DFT results

compound & symmetry & case & theory & remark & result & expt. \\
\hline
NaKCs4At6 & C2/m, #12 & - & PBEsol & - & B0 10 GPa & - \\
BiSb3O8 & C2, #5 & +1% biaxial strain in the (001) plane & PBEsol & - & strain energy Es 1.821 meV/atom; mean in-plane stress (negative in compression) 2.227 GPa & - \\
AlB3PNAs2 & Cm, #8 & - & r²SCAN & - & electronic density of states near the Fermi level (within about 0.4 eV) 0.050 states/eV per atom; highest zone-center phonon frequency of the computed cell 768.1 cm^-1 & - \\
MoWN & Imma, #74 & - & PBEsol & - & mean atomic volume 11.9 Å^3/atom & - \\
Tl3H2F & I4/mmm, #139 & - & vdW-DF & - & mean atomic volume 24.7 Å^3/atom & - \\
SrBaPCl & R3m, #160 & - & PET-MAD-S 1.6 (machine-learned potential) & without LO-TO splitting & highest Γ-point phonon frequency 236 cm^-1 & - \\
Sc2SrO4 & Ama2, #40 & - & r²SCAN & without LO-TO splitting & highest Γ-point phonon frequency 736 cm^-1 & - \\
AlGa3N4 & I-42m, #121 & -1.2% biaxial strain in the (001) plane & r²SCAN & - & mean atomic volume 11.0 Å^3/atom & - \\
Rb5CsC2O6F2 & Pm, #6 & - & PBEsol & - & wavenumber of the lowest-lying optical phonon at the Brillouin zone centre (negative if imaginary) -51.88 cm^-1; average high-frequency dielectric constant 2.483; zero-frequency electronic refractive index (directional average) 1.576 & - \\
ZnAgTi4 & P4/mmm, #123 & - & LDA & - & mean atomic volume 15.6 Å^3/atom & - \\
chalcopyrite Ga2PAs & - & - & HSE06 & - & calculated min. direct gap 2.064 eV & GaP0.5As0.5 (alloy, F-43m): smallest direct gap 2.04 eV (polycrystal, 1e+17 carriers per cm³, 300 K, electroreflectance) \\
ScAlPAs & R3m & -1% biaxial strain in the (11-20) plane & LDA & - & calculated band gap 0.84 eV & - \\
CaIrAg & Imma & - & PBEsol & - & wavenumber of the lowest-lying optical phonon at the Brillouin zone centre (negative if imaginary) 76.03 cm^-1; total EPC strength λ 0.827; electronic mean free path at T = 300 K 3.884 nm & - \\
WSr3O6 & C2/m, #12 & - & HSE06+BSE & - & binding energy E_bind of the lowest momentum-direct exciton 1.160 eV; E_opt (first bright exciton) 4.012 eV; real part of the complex refractive index at 589 nm with excitonic effects 2.144 & - \\
InPO4 & I-4, #82 & - & r²SCAN & - & mean atomic volume 17.3 Å^3/atom & InPO4 (Cmcm): volume 11.75 Å³/atom (diffraction) \\
W3Rh5 & Amm2 & at 1.5 GPa & PBEsol & - & wavenumber of the lowest-lying optical phonon at the Brillouin zone centre (negative if imaginary) 102.2 cm^-1 & - \\